Simulation summary

[DFT-PBEsol] tetragonal In4HgPd [P4/mmm]: elastic stiffness coefficient c33 = 72.23 GPa, elastic stiffness coefficient c44 = 26.31 GPa, Poisson's ratio (Voigt–Reuss–Hill average) = 0.339, longitudinal wave speed cL in a polycrystal = 3.146 km/s, transverse acoustic velocity vT in polycrystalline form = 1.552 km/s, θD from the mean sound velocity = 180.3 K
[DFT-PBEsol] orthorhombic Ga5Ru2Sr [Immm] (remark: without LO-TO splitting): maximum zone-center phonon frequency (no LO-TO splitting) = 308 cm^-1
[HSE06+D3] triclinic C16H48Ge4Tl2P2 [P-1]: cell volume per atom = 10 A^3/atom
[rev-vdW-DF2] trigonal ordered GaTe0.5Se0.5 [P3m1], P3m1 ordered phase, 0% dissimilar pairs: cell volume per atom = 28 A^3/atom
[DFT-HSE06] Tl2PbBr4 [C2/m], -2.4% uniaxial strain along [100]: a = 14.62 Å, length of lattice vector b = 4.421 Å, unit-cell edge length c = 9.425 Å, density = 5.864 g cm⁻³, average nearest-neighbor distance ⟨dNN⟩ = 3.114 Å, shortest Br–neighbor distance in the first coordination shell = 3.001 Å
[DFT-r2SCAN] hexagonal ZnNb4C2As [P-6m2], (0001) biaxial strain, ε = -0.75%: near-Fermi-level density of states (DOS, window half-width ≈ 0.2 eV) = 0.342 states/eV per atom, energy relative to the unstrained structure = 1.797 meV per atom, avg. in-plane stress (+ = tension) = -2.381 GPa
[PET-MAD-S 1.6 (machine-learned potential)] triclinic HgAgAu5Pd2 [P-1], P-1 ordered phase, 100% dissimilar pairs: Hill shear modulus = 25.24 GPa, VRH Young's modulus = 70.62 GPa, maximum zone-centre phonon frequency ω_max of the modelled cell = 157.2 cm^-1, E − E(Cm ordering) = -0.206 meV per atom, Poisson's ratio (Voigt–Reuss–Hill average) = 0.399, longitudinal wave speed cL in a polycrystal = 3.070 km/s
[DFT-HSE06] hexagonal Pd2ZrZn [P63/mmc]: near-Fermi-level density of states (DOS, window half-width ≈ 0.2 eV) = 0.481 states/eV per atom
[PET-MAD-S 1.6 (machine-learned potential)] hexagonal ScPo (scandium polonide) [P63/mmc]: cell volume per atom = 28 A^3/atom; vs measured: volume 26.50 Å³/atom (diffraction)
[vdW-DF2] monoclinic BiHfSr2O6 [P21/c]: near-Fermi-level density of states (DOS, window half-width ≈ 0.4 eV) = 0.216 states/eV per atom
[PET-OMat-S+D3(BJ) (machine-learned potential)] cubic PdRb2H6 [Fm-3m]: incompressibility = 16 GPa
[DFT-r2SCAN] tetragonal Al5Cu3Pt2 [P4/mmm], uniaxially strained by +2.4% along [110]: cell volume per atom = 14 A^3/atom
[DFT-r2SCAN] trigonal ordered Ta0.5Nb0.5C [P-3m1]: cell volume per atom = 13 A^3/atom
[PBEsol+DMFT] orthorhombic Pt6NiFe5 [Immm] (remark: not the ground state): largest lasting magnetic moment of any d shell in the paramagnetic regime = 2.661 μB, maximum short-time (τ = 0) d-shell moment = 2.867 μB
[DFT-HSE06] Lu2Ge2O5 [P-3m1], on the lattice of Sc2Ge2O5: calculated band gap = 1.6 eV
[rSCAN] Ti2SbBi [R-3m] (remark: doubtful: it includes the strain energy of another functional's geometry): E_f = -0.2 eV atom⁻¹
[DFT-PBEsol] orthorhombic MoAs2 (molybdenum diarsenide) [Cmc21], (001) biaxial strain, ε = +2%: calculated band gap = 0.0 eV; vs measured: unstrained MoAs2 (C2/m): band gap 0 eV (a metal, no gap)
[DFT-PBEsol] monoclinic ordered Ga1.5Al0.5NAs [Pm]: E_f = -0.2 eV atom⁻¹
[HSEsol] trigonal ordered VMoSe0.5Te3.5 [P3m1], lattice fixed to that of W2Mo2SeTe7: magnetic moment = 0.2 Bohr magnetons per atom
[DFT-HSE06] rhombohedral Al2Ga3In2P7 [R3m]: a = 3.948 Å, unit-cell edge length c = 67.90 Å, density = 3.857 g cm⁻³, average nearest-neighbor distance ⟨dNN⟩ = 2.385 Å
[DFT-PBEsol] rhombohedral Ga2InBSb4 [R3m]: incompressibility = 55 GPa
[DFT-PBEsol] MnCoHfSi2 [I-4m2]: density = 8.660 g cm⁻³, average nearest-neighbor distance ⟨dNN⟩ = 2.361 Å, a = 3.803 Å, unit-cell edge length c = 9.240 Å, mean distance between the hafnium site and the 16 closest atoms = 2.962 Å
[DFT-PBEsol] orthorhombic GaFe3 [Immm]: cell volume per atom = 12 A^3/atom; vs measured: GaFe3 (Pm-3m): volume 12.67 Å³/atom (diffraction)
[r2SCAN+rVV10] Se2S [P1] (remark: doubtful): orientationally averaged effective hole mass (harmonic average) = 1.361 m0
[r2SCAN+D3(BJ)] HfZrVS6 [Cm], spins alternating (010) planes: cell volume per atom = 21 A^3/atom
[vdW-DF-C09] rhombohedral FeCaSb2O6 [R3]: cell volume per atom = 13 A^3/atom
[r2SCANh] triclinic HgCu2SiS2TeSe [P1]: calculated band gap = 1.1 eV
[PET-OMat-S (machine-learned potential)] tetragonal W4Al [I4/m]: Hill shear modulus = 109.4 GPa, VRH Young's modulus = 286.4 GPa, elastic stiffness coefficient c11 = 377.2 GPa, elastic stiffness coefficient c12 = 164.9 GPa, elastic stiffness coefficient c13 = 193.8 GPa, elastic stiffness coefficient c33 = 392.6 GPa
[SevenNet-l3i5 (machine-learned potential)] monoclinic ordered AgAl0.25Ga0.75Te2 [C2]: incompressibility = 39 GPa
[DFT-r2SCAN] monoclinic NbYS4 [C2/c]: density = 3.957 g cm⁻³, average nearest-neighbor distance ⟨dNN⟩ = 2.441 Å, a = 7.865 Å, length of lattice vector b = 13.49 Å, unit-cell edge length c = 6.134 Å, interaxial angle β in the conventional cell = 126.9 °
[DFT (LDA)] rhombohedral MgAl2O4 (magnesium aluminate) [R3m], uniaxially strained by -1.2% along [11-20]: calculated Eg^dir = 4.662 eV
[SevenNet-0 (machine-learned potential)] orthorhombic ordered TiTa1.5Nb1.5 [Immm]: incompressibility = 160 GPa